Computed values

LDA gives Bi_V in vanadium disulfide (#186) (1/8 substitution) (remark: doubtful: it includes the strain energy of another functional's geometry) a substitution energy of 5.65 eV. r²SCAN predicts that Mg4Sc3Ag (P4/mmm) has a unit-cell edge length a of 3.507 angstrom and a cell length c of 14.26 angstrom. HSE06 predicts that Ga3 Mg2 Ni1 (#63) has a density of states N(E) averaged over approximately E_F ± 0.4 eV of 0.267 states/eV per atom. PET-MAD-S 1.6 (machine-learned potential) gives Nb1 Pd12 Sb2 Zr1 (#139) a volume of 16.1 Å³ per atom. r²SCAN predicts that the Co1 Ir1 (11-20) surface (#187) (film 7.9 angstroms in thickness) has a surface energy per unit area of 2.76 J m⁻². Measurements on Al0.75Ga0.25N (alloy, wurtzite, P63mc) find a band gap of 5.25 eV (film, 300 K, deep-UV photoluminescence). HSE06 gives Al3 Ga1 N4 (#115) a calculated maximum gap around the Fermi energy of 4.453 eV and a calculated energy gap between occupied and unoccupied states of 4.453 eV. MACE-MPA-0 (machine-learned potential) predicts that Sn substituting for Al (site 6 of 7) in Al7P5As2 (Cm) (1 in 21) has a substitution energy of 1.41 eV. r²SCAN gives O_i^{0} in Nb10 Sn7 (#162) (calculated in a cell of 34 atoms) a density of states N(E) averaged over approximately E_F ± 0.4 eV of 0.609 states/eV per atom. vdW-DF-C09 gives the (100) surface of MgPd5Zn2 (I4/mmm) (10.2 Å film) (remark: doubtful: it includes the strain energy of another functional's geometry) a surface energy per unit area of 1.92 J m⁻². r²SCAN gives Cd_Zn (site 5 of 7) in Hf1 Mg1 Zn11 (#2) (1/22 substitution) a unit-cell edge length a of 5.355 angstrom, a lattice parameter b of 6.618 angstrom, a cell length c of 6.716 angstrom, a mean dopant–neighbour distance over the 12 closest atoms of 2.880 angstrom and a per-atom volume change ΔV/V_0 of 2.812 %. WC gives the Co1 Mo1 Nb1 Ti1 (010) surface (#44) (film 8.5 angstroms in thickness) (remark: doubtful: it includes the strain energy of another functional's geometry) a surface energy per unit area of 2.38 J m⁻². LDA predicts that Pt4Cu (I4/m) has a density of states N(E) averaged over approximately E_F ± 0.2 eV of 1.299 states/eV per atom. r²SCAN gives a neutral As vacancy in zircon-type ScAsO4 (I41/amd) (36-atom cell) a total spin magnetic moment of the cell of 1 Bohr magnetons and a largest single-site spin moment (m_max) of 0.405 Bohr magnetons. r2SCAN+D3(BJ)-ATM predicts that the Au1 Ca2 Pt1 (010) surface (#38) (film 5.8 angstroms in thickness) has a calculated energy gap of 0.00 eV. PBEsol predicts that V_Co^{0} in Co1 Ga2 Mn1 (#123) (calculated in a cell of 32 atoms) has a density of states N(E) averaged over approximately E_F ± 0.4 eV of 0.562 states/eV per atom, a spin polarization near the Fermi level of -15.79 %, a total spin magnetic moment of the cell of 18.41 Bohr magnetons and a largest single-site spin moment (m_max) of 2.451 Bohr magnetons. v2-sregTM gives Mo1 Nb1 S2 Se2 (#2) a density of states N(E) averaged over approximately E_F ± 0.4 eV of 0.548 states/eV per atom.